Simulation summary

Task: estimate the HSE result for MgMnCl₄ (No. 10).
Answer: theoretical band gap E_g 4.91 eV

Task: estimate the HSE result for TiHf₂VO₈ (No. 21) (-2% biaxial strain in the (100) plane) (remark: doubtful: the cells may be in different spin or electronic states, so their differences needn't come from the stated change).
Answer: theoretical band gap E_g 1.81 eV

Q: What does PBEsol+DMFT give for IrMoO₅ (No. 51)?
A: The theoretical band gap E_g is 0.00 eV.

Q: What does GFN1-xTB (tight binding) give for Nb₂MoReSe₈ (No. 156) (-3% biaxial strain in the (0001) plane, other dimensions held) (remark: doubtful: it relaxed to a cell whose proportions differ from the given one's by over 8%)?
A: The theoretical band gap E_g is 0.00 eV.

Task: estimate the MGGAC result for Sn2Pb5Si (Pmm2).
Answer: theoretical band gap E_g 0.00 eV

Q: What does WC give for AgInSeTe (No. 160) (-2.4% biaxial strain in the (0001) plane)?
A: The theoretical band gap E_g is 0.00 eV.

Q: What does MS-PBEl give for ZrNbSe3Te (Pm) (+3% biaxial strain in the (001) plane, other dimensions held)?
A: The theoretical band gap E_g is 0.00 eV.

Q: What does HSE12 give for SnSiSSe3 (P21/m)?
A: The theoretical band gap E_g is 1.59 eV.

Q: What does HSE06+D3(BJ) give for C₁₀H₈BrAs₃O₂ (No. 11)?
A: The theoretical band gap E_g is 2.19 eV.

Q: What does HSE03 give for beta-Y2Si2O7 (C2/m)?
A: The theoretical band gap E_g is 6.33 eV.

Q: What does r²SCAN give for ordered ZnW₀.₅Mo₀.₅N₂ (No. 187)?
A: The theoretical band gap E_g is 0.44 eV.

Q: What does v2-sregTM give for Sr₂FeTaO₆ (No. 123) (+3% biaxial strain in the (001) plane, other dimensions held)?
A: The theoretical band gap E_g is 0.00 eV.
Experimentally, Sr2FeTaO6 (alloy, Pnma) has a band gap of 2.08 eV (nanostructure, diffuse reflectance).